Simulation summary

When Ta10MoW in C2/m is calculated with PET-MAD-S 1.6 (machine-learned potential), the volume per atom is 17.7 A^3/atom. When tetragonal antiperovskite Li₂HOCl is calculated with GW (G0W0 from HSE06), the calculated band gap is 8.93 eV. We ran SCAN+rVV10 on NiAu₃ in P4/mmm, No. 123 and found that its DOS near EF (about ±0.2 eV) is 0.564 states/eV per atom and its Fermi velocity averaged over the Fermi surface is 5.213 10⁵ m/s. We ran PBEsol on IrNiSi in P42/mmc and found that its bulk modulus B0 is 233 GPa. When Ca₂ScO₃Cl in P4/nmm, No. 129 is calculated with r2SCAN, the volume per atom is 15.4 A^3/atom. We ran rVV10 on ordered In₀.₂₅Ga₀.₇₅Te₀.₅S₀.₅ in P3m1, No. 156 and found that its volume per atom is 28.1 A^3/atom. When Rh₃Pt in I4/mmm, No. 139 is calculated with LDA, the DOS near EF (about ±0.2 eV) is 1.408 states/eV per atom and the Fermi velocity averaged over the Fermi surface is 4.240 10⁵ m/s. We ran MACE-MPA-0 (machine-learned potential) on TiNb₃C₃ in R3m, No. 160 and found that its lowest zone-center optical phonon frequency (negative if imaginary) is 92.25 cm⁻¹. When RbCdYBr₅Cl in P1, No. 1 (-1% uniaxial strain along [001]) is calculated with r2SCAN, the lattice constant a is 7.128 angstrom, the b is 7.159 angstrom, the unit-cell parameter c is 7.434 angstrom, the density is 3.613 g/cm³, the mean nearest-neighbour distance is 2.791 angstrom and the shortest bond length from Y to its first coordination sphere is 2.630 angstrom. When ordered Zr₀.₅Ti₀.₅MoSi in P4mm, No. 99 is calculated with HSE06, the lowest zone-center optical phonon frequency (negative if imaginary) is 133.6 cm⁻¹. When ZnGa2SnN4 in Pmm2 is calculated with PET-OMat-S (machine-learned potential), the ΔHf is -0.21 eV per atom. We ran LAK on MgPtNiAl in F4̄3m, No. 216 and found that its DOS near EF (about ±0.2 eV) is 0.511 states/eV per atom and its Fermi velocity averaged over the Fermi surface is 6.296 10⁵ m/s. When TiNiCuAl in F4̄3m, No. 216 (+0.5% biaxial strain in the (001) plane) is calculated with vdW-DF-C09, the volume per atom is 12.9 A^3/atom. When Zn3V2O8 in Cmce is calculated with AM05, the calculated band gap is 2.82 eV. As measured, Zn3V2O8 (Cmce) has a band gap of 2.96 eV (powder, UV-vis absorption edge with integrating sphere). When NbWRuC3 in Amm2 is calculated with HSE06, the ΔHf is -0.02 eV per atom. When Ba3P2O8 in R-3m (+2.25% shear strain between [1-100] and [11-20]) is calculated with r2SCAN, the low-frequency dielectric constant is 13.6.